Co5 K3 Mg3 O24 Te4 in #149, no spin by r²SCAN+rVV10 -> density ρ 4.04 g/cm³, cohesion energy 4.49 eV atom⁻¹
Cr1 Sc1 Te2 in #164 by r2SCAN -> density ρ 5.81 g/cm³, decomposition energy (negative if stable) 98 meV atom⁻¹, cohesion energy 3.92 eV atom⁻¹, density of states at the Fermi level 0.30 per eV per atom
AlBN2 in R-3m by r2SCAN -> magnetization M 0.00 μ_B/atom
Ag1 Br2 F12 Nb2 in #2 by rev-vdW-DF2 -> E_f -2.47 eV atom⁻¹
Ba1 Ga5 Ti3 in #191 by r2SCAN -> largest atomic magnetic moment 0.85 Bohr magnetons, μ_0M_s 0.23 T, absolute DOS spin polarization at EF 18 %, energy of the lowest non-ferromagnetic order relative to the ferromagnetic state 30 meV per magnetic atom
spinel Ni2GeO4 by r²SCAN+U -> bulk modulus B 208 GPa; vs expt.: bulk modulus = 203 GPa
Pa2 Pb1 Te1 in #225 by r²SCAN+rVV10 -> E_f -0.38 eV atom⁻¹
Y3WN5 in Pnma by r2SCAN -> magnetization M 0.00 μ_B/atom
O3 P1 Rb1 in #63 by r2SCAN -> E_f -2.25 eV atom⁻¹; vs expt.: O3 P1 Rb1 (P21/c): formation enthalpy = -1237 kJ/mol (298.15 K, National Bureau of Standards evaluation of decomposition pressures)
Cu2 Hf1 Ru1 S5 in #31 by r²SCAN+rVV10 -> E_f -0.86 eV atom⁻¹
Bi2 La3 Pt1 Sb1 in #160 by r²SCAN+D4 -> magnetization M 0.00 μ_B/atom
Fe1 Hf2 Nb1 in #166 by r2SCAN -> largest atomic magnetic moment 2.46 Bohr magnetons, energy of the lowest non-ferromagnetic order relative to the ferromagnetic state -27 meV per magnetic atom
Ca2 N2 S3 Zr2 in #12 by r2SCAN -> density ρ 3.61 g/cm³, cohesion energy 5.83 eV atom⁻¹
Zr6MnRu3Ga2O2 in Imm2 by r²SCAN+DMFT at 600 K with a fixed double counting, paramagnetic -> DMFT bandgap Eg in the PM phase 0.0 eV, equal-time local moment from DMFT 2.57 Bohr magnetons, long-time local moment from DMFT 1.56 Bohr magnetons
Co7 Ni1 in #225 by r²SCAN+DMFT at 600 K with a fixed double counting -> smaller of the magnetic-ion shares of the valence and conduction band edge states in DMFT, taken as 0 when no gap exists or a wide band sets it 0.00 %, site-averaged persistent magnetic moment μ_Co in DMFT 0.60 Bohr magnetons
N2 O1 Sr4 in #12 by r2SCAN -> magnetization M 0.00 μ_B/atom